Simulation summary

When MnRhCd2 (space group Fm-3m) is calculated with DFT-r2SCAN, the density of states within about 0.2 eV of the Fermi level is 0.589 states/eV per atom, the mean Fermi velocity is 5.702 10⁵ m/s, the spin polarisation near the Fermi level is -24.21 % and the largest spin moment on one atom is 4.112 μB. We ran DFT-PBEsol on Na3AsSe4 (space group P-42_1c) (+2.25% biaxial strain in the (001) plane, other dimensions held) and found that its calculated smallest direct gap is 0.480 eV. When alpha-CsPbI3 (at 1 GPa) is calculated with DFT-PBE, the lattice constant a is 6.276 Å, the density is 4.842 g/cm³, the mean distance to the nearest neighbour is 3.398 Å, the shortest distance from I to its first shell of neighbours is 3.138 Å, the longest distance from I to its first shell of neighbours is 3.138 Å and the change in volume is -5.625 %. As measured, CsPbI3 (cubic perovskite, Pm-3m) at ambient pressure has a = 6.289 Å. When VMoN2 (space group P3m1) is calculated with DFT-PBE, the formation energy is -0.78 eV/atom. When InGaAs2 (space group P3m1) is calculated with DFT-PBEsol (remark: doubtful: it includes the strain energy of another functional's geometry), the formation energy is -0.21 eV/atom. We ran DFT-PBE on Mo (space group Im-3m) and found that its volume is 15.8 Å³/atom. In the lab, it shows a volume of 15.57 Å³/atom (diffraction). When Cs5SrCaP3 (space group I-4m2) is calculated with DFT-PBE, the volume is 39.2 Å³/atom. We ran DFT-PBEsol on fcc Cu and found that its density of states within about 0.2 eV of the Fermi level is 0.296 states/eV per atom, its mean Fermi velocity is 10.98 10⁵ m/s, its shear modulus (Hill average) is 58.59 GPa, its Young's modulus (Hill average) is 157.1 GPa, its elastic constant C11 is 204.3 GPa and its elastic constant C44 is 91.67 GPa. In experiments on Cu (Fm-3m), the shear modulus is 46.4 GPa (polycrystal, 293 K, annealed electrolytic copper), the Young's modulus is 117 GPa (bulk material), the C11 is 176.2 GPa (fcc) and the C44 is 75.4 GPa (single crystal, 298 K, adiabatic). We ran DFT-PBE on CoNiSn4 (space group P4/nmm) and found that its density is 8.056 g/cm³, its mean distance to the nearest neighbour is 2.692 Å, its lattice constant a is 4.425 Å, its lattice constant c is 12.47 Å and its mean distance from the Sn site to its first shell of neighbours is 2.886 Å. We ran PET-OMAD-S (machine-learned potential) on GeSi2N4 (space group Cc) (-1% biaxial strain in the (001) plane) and found that its volume is 10.0 Å³/atom. When rutile VO2 (space group P42/mnm) (+2.4% biaxial strain in the (001) plane, other dimensions held) is calculated with WC, the density of states within about 0.2 eV of the Fermi level is 0.521 states/eV per atom, the spin polarisation near the Fermi level is 93.77 % and the largest spin moment on one atom is 1.020 μB. When Ge2CO6 (space group C222) is calculated with DFT-PBEsol (remark: without LO-TO splitting), the highest zone-center phonon frequency is 1147 cm-1.